Q: What does DFT-r2SCAN give for GdRuCu [Imma]?
A: The width of the photon-energy range with hyperbolic dispersion is 0.00 eV and the mean imaginary dielectric constant ε₂ due to interband transitions at wavelengths of 800 to 2500 nm is 39.

Q: What does r²SCAN+rVV10 give for monoclinic Rb₂CsBP₂ [C2/c]?
A: The m_e* (DOS) is 0.55 m₀, the effective DOS N_c (T = 300 K) is 1e+19 cm^-3, the energy distance from the lowest conduction band to the next is 0.80 eV, the effective mass (holes) is 2.1 m₀, the density of states effective mass of holes is 3.6 m₀ and the effective density of states at the valence band edge at 300 K is 1.7e+20 cm^-3.

Task: estimate the r²SCAN+rVV10 shifted to the HSE06 gap result for tetragonal In₂Se₂S [I4₁md].
Answer: refractive index in the long-wavelength limit 2.28, ε_∞ 5.21, 589 nm refractive index 2.45, optical birefringence (λ → ∞) 0.020, birefringence at 589 nm 0.018 and direct absorption onset at α = 1 μm⁻¹ 2.39 eV

Q: What does r²SCAN+rVV10 give for monoclinic C₁₂H₁₂N₂O₂ [C2/c]?
A: The m_e* (DOS) is 11 m₀, the effective DOS N_c (T = 300 K) is 9e+20 cm^-3, the energy distance from the lowest conduction band to the next is 0.00 eV, the effective mass (holes) is 8.7 m₀, the density of states effective mass of holes is 12 m₀ and the effective density of states at the valence band edge at 300 K is 1e+21 cm^-3.

Q: What does DFT-r2SCAN give for monoclinic Al₈Ga₃ [C2/m]?
A: The nearest-neighbour spacing d(Al–Al) is 2.80 Å and the shortest Ga–Al bond length is 2.80 Å.

Q: What does r²SCAN+rVV10 give for trigonal YGdRb₂Te₄ [P3̄m1]?
A: The average Bader charge of Rb is 0.78 e, the average Bader charge of Gd is 1.78 e, the average Bader charge of Y is 1.89 e and the average Bader charge of Te is -1.31 e.

Task: estimate the r²SCAN+rVV10 result for monoclinic C₂H₇CuNO₆P₂ [P2₁/c].
Answer: atomic volume 9.2 Å³/atom
As measured, C2H7CuNO6P2 (P21/c) has a volume of 9.50 Å³/atom (diffraction).

Task: estimate the r²SCAN+U result for VOF2 [P21/c].
Answer: m*_h,a 6.5 m₀ and hole mass along the b-axis 28 m₀

Q: What does DFT-r2SCAN give for hexagonal Ru₂La [P6₃/mmc]?
A: The enthalpy of formation is -0.12 eV/atom.

Q: What does DFT-r2SCAN give for tetragonal AlAu₁₄Ag [P4/mmm]?
A: The occupation n_4d per Ag atom is 9.9, the Ag 4d-band center vs. E_F (occupied states) is -4.66 eV, the occupation n_5d per Au atom is 9.8, the Au 5d-band center vs. E_F (occupied states) is -4.48 eV, the occupation n_3p per Al atom is 2.5 and the Al 3p-band center vs. E_F (occupied states) is -4.53 eV.

Q: What does r²SCAN+rVV10 give for monoclinic Nb₄AuP₂S₂₀ [C2/c]?
A: The net μ_spin (SOC) is 1.00 μB per formula unit.

Task: estimate the r²SCAN+U+rVV10 result for monoclinic NiB₂F₈ [C2/c].
Answer: m_e* (DOS) 23 m₀, effective DOS N_c (T = 300 K) 2.7e+21 cm^-3, E(next same-spin CB) − E(lowest CB) 0.00 eV, energy separation to the opposite-spin conduction band minimum 2.49 eV, density of states effective mass of holes 20 m₀ and effective density of states at the valence band edge at 300 K 2.2e+21 cm^-3

Q: What does DFT-r2SCAN give for VPd5Al [P4/mmm]?
A: The average Bader charge of V is 1.29 e, the average Bader charge of Pd is -0.66 e and the average Bader charge of Al is 2.00 e.

Q: What does DFT-r2SCAN give for monoclinic RuZrSc₃ [C2/m]?
A: The Sc 3d partial density of states at the Fermi level per eV per Sc atom is 0.64, the Zr 4d partial density of states at the Fermi level per eV per Zr atom is 0.78 and the Ru 4d partial density of states at the Fermi level per eV per Ru atom is 0.21.

Q: What does DFT-r2SCAN give for monoclinic Pt₃RhCo₄ [C2/m]?
A: The ρλ along the worst axis is 18.6 ×10⁻¹⁶ Ω m² and the degree of spin polarization of the current is 41 %.

Task: estimate the DFT-r2SCAN result for Sc6IrZn3 [P21/m].
Answer: net μ_spin (SOC) 0.64 μB per formula unit